Task: estimate the PET-OMAD-S+D3(BJ) (machine-learned potential) result for the tetragonal CdMg<sub>4</sub>S<sub>5</sub> (100) surface (space group I-4m2) (d<sub>slab</sub> = 4.0 Å).
Answer: surface energy 0.7 J/m²

Q: What does SevenNet-l3i5 (machine-learned potential) give for a Cl substitutional on S (ClS) (site 2 of 7) in trigonal S<sub>7</sub>TeW<sub>4</sub> (space group P3m1) (1 in every 21 substituted) (remark: doubtful: it includes the strain energy of another functional's geometry)?
A: The substitution energy is 0.4 eV.

Q: What does r2SCAN meta-GGA give for monoclinic Si<sub>4</sub>Ti<sub>3</sub>Zr (space group Pm)?
A: The density of states within about 0.4 eV of the Fermi level is 0.350 states/eV per atom.

Q: What does PET-OMat-S (machine-learned potential) give for the orthorhombic C<sub>2</sub>GeSi<sub>3</sub> (110) surface (space group C222<sub>1</sub>) (d<sub>slab</sub> = 13.6 Å)?
A: The surface energy is 1.3 J/m².

Task: estimate the GGA-PBE result for a neutral Zr vacancy in PbZr3O4F6 (space group Fm-3m) (28-atom cell).
Answer: net spin moment of the cell 2 μB and largest spin moment on one atom 0.830 μB

Q: What does optB88-vdW give for orthorhombic GeSiTi (space group F222)?
A: The density of states within about 0.2 eV of the Fermi level is 0.361 states/eV per atom.

Q: What does GGA-PBEsol give for the (100) surface of CeRuPO (space group P4/nmm) (6.0 Å film)?
A: The net magnetic moment is 0.1 μB per atom.

Q: What does DFT-LDA give for a neutral Cu interstitial in 1T-TiSe2 (space group P-3m1) (27-atom cell) (remark: doubtful)?
A: The density of states within about 0.4 eV of the Fermi level is 0.375 states/eV per atom.

In experiments on SSn (Pnma), the volume is 24.31 Å³/atom (diffraction).
Q: What does GGA-PBEsol give for orthorhombic SSn (space group Pnma)?
A: The volume is 23 Å³ per atom.

Experimentally, Si3N4 (phase not stated) has a mean surface energy of 1.8 J/m² (clean powder surface).
Q: What does GGA-PBE give for the (0001) surface of beta-Si3N4 (space group P63/m) (4.4 Å film)?
A: The surface energy is 2.8 J/m².

Q: What does WC give for a substitutional Li atom (LiLa) in fcc La (1 in every 27 substituted) (remark: doubtful: the cells may differ in a second way, such as a distortion that only some of them made, so their differences needn't come from the stated change)?
A: The density of states within about 0.4 eV of the Fermi level is 1.569 states/eV per atom.

As measured, bulk AsGa2P (alloy, F-43m) has a band gap of 2.0 eV (300 K).
Q: What does HSE06@PBE give for the CuPt-ordered AsGa<sub>2</sub>P (11-20) surface (space group R3m) (d<sub>slab</sub> = 7.8 Å)?
A: The calculated band gap is 1.7 eV.